r2SCAN+rVV10 predicts that LiTlHPO3 in C2 has an enthalpy of formation of -1.8 eV/atom.

r2SCAN+U predicts that O3-NaCoO2 in R-3m has an enthalpy of formation of -1.5 eV/atom.

DFT-r2SCAN predicts that Y2Ag2SeS3 in Cm has an enthalpy of formation of -1.5 eV/atom.

DFT-r2SCAN predicts that CN in Pnnm has an enthalpy of formation of 0.4 eV/atom.

r2SCAN+U gives MnGe2F6 in P21/c an enthalpy of formation of -2.5 eV/atom.

DFT-r2SCAN gives CsVP2S7 in C2 an enthalpy of formation of -0.8 eV/atom.

r2SCAN+rVV10 gives NbBr4 in C2/m an enthalpy of formation of -1.1 eV/atom.

r2SCAN+U gives InCr(BO3)2 in R-3 an enthalpy of formation of -2.5 eV/atom.

r2SCAN+U+rVV10 predicts that Bi2CoO3(SO4) in Pbcm has an enthalpy of formation of -1.5 eV/atom.

r2SCAN+rVV10 gives InGeTe3 in P-31m an enthalpy of formation of -0.3 eV/atom.

DFT-r2SCAN predicts that Sr3RhTi2O9 in P-3m1 has an enthalpy of formation of -2.9 eV/atom.

r2SCAN+rVV10 predicts that Ag3PSe4 in I-42m has an enthalpy of formation of -0.1 eV/atom.

DFT-r2SCAN gives Ba3Sc2O7 in I4/mmm an enthalpy of formation of -3.0 eV/atom.

In the lab, Na2Si2O5 (P21/c) shows a formation enthalpy of -589.8 kcal/mol, or -2.842 eV/atom (β, 298 K, form stable up to 951 K). DFT-r2SCAN gives Na2Si2O5 in P21/c an enthalpy of formation of -2.7 eV/atom.

DFT-r2SCAN gives Y2P4O13 in C2221 an enthalpy of formation of -2.9 eV/atom.

DFT-r2SCAN predicts that SrCa(O2)2 in C2/m has an enthalpy of formation of -2.1 eV/atom.

DFT-r2SCAN predicts that SrMn2As2 in I4/mmm has an enthalpy of formation of -0.9 eV/atom.

r2SCAN+U predicts that Zn4CoO5 in P3m1 has an enthalpy of formation of -1.6 eV/atom.

r2SCAN+rVV10 gives BiSe2 in C2/m an enthalpy of formation of -0.3 eV/atom.

DFT-r2SCAN gives HfZr3C4 in Pm-3m an enthalpy of formation of -1.0 eV/atom.

r2SCAN+U+rVV10 gives CaCr2F12 in P-1 an enthalpy of formation of -2.7 eV/atom.

r2SCAN+rVV10 predicts that Fr3In2Br9 in R-3c has an enthalpy of formation of -1.5 eV/atom.

r2SCAN+rVV10 gives Th3P4-type Th3As4 an enthalpy of formation of -1.6 eV/atom.

DFT-r2SCAN gives CePt3 in Pm-3m an enthalpy of formation of -1.0 eV/atom.

r2SCAN+U predicts that BaCo2(PO4)2 in P-3 has an enthalpy of formation of -2.4 eV/atom.

Experimentally, Cs2NaCeCl6 (Fm-3m) has a formation enthalpy of -2389 kJ/mol (ideal cryolite (elpasolite), cubic, single crystal, 298 K, solution calorimetry with thermochemical cycle). r2SCAN+U predicts that Cs2NaCeCl6 in Fm-3m has an enthalpy of formation of -2.5 eV/atom.

DFT-r2SCAN predicts that Ba2Cr3As2O2 in I4/mmm has an enthalpy of formation of -1.5 eV/atom.

r2SCAN+rVV10 predicts that Ag2GeTe3 in Cc has an enthalpy of formation of -0.1 eV/atom.

r2SCAN+rVV10 predicts that VPS4 in C2/m has an enthalpy of formation of -0.7 eV/atom.

DFT-r2SCAN predicts that Na3P3O6N3H3·H2O in C2 has an enthalpy of formation of -1.6 eV/atom.

r2SCAN+rVV10 predicts that Ag(AsF6)2 in P-1 has an enthalpy of formation of -2.1 eV/atom.

DFT-r2SCAN gives Cu2GaAlSe4 in I-42m an enthalpy of formation of -0.7 eV/atom.